First-principles data

As measured, unstrained GaN (P63mc) has a volume of 11.52 Å³/atom (diffraction). Calculations on wurtzite GaN [#186] ((112̄0) biaxial strain, ε = -1.5%) with PBE+D3(BJ) yield a volume of 11 Å³/atom.

With HSEsol, we obtain for Ti2Cl3I3 [Pm] a total magnetic moment per atom of 0.0 μB per atom.

With PET-OMAD-S (machine-learned potential), we obtain for a sheet of SnPtS4 (+3% uniaxial strain along a shortest lattice vector) a strain-induced change in total energy of 7.007 meV/atom and a 2D uniaxial stress σ (positive in tension) of 2.014 N/m.

Calculations on Al₂AsSb [#156] with PBEsol yield an elastic stiffness coefficient c33 of 126.3 GPa and an elastic stiffness coefficient c44 of 25.68 GPa.

With PBE, we obtain for NaLiTa₂O₆ [#155] (under uniaxial strain of +4.5% in the [11̄00] direction, other dimensions fixed) an average electron effective mass of 0.53 mₑ.

Calculations on Al₃BN₄ [#215] ((001) biaxial strain, ε = +1.2%) with PBEsol (remark: without LO-TO splitting) yield a highest optical phonon frequency at Γ of 754 cm⁻¹.

With r2SCAN, we obtain for IrCo₄Al₇ [#47] a DOS near EF (about ±0.4 eV) of 0.567 states/eV per atom.

Calculations on TaNbAl₆ [#65] ((010) biaxial strain, ε = -2.25%) with WC yield a DOS near EF (about ±0.2 eV) of 0.135 states/eV per atom, a strain-induced change in total energy of 18.15 meV/atom and a mean in-plane stress (negative in compression) of -8.656 GPa.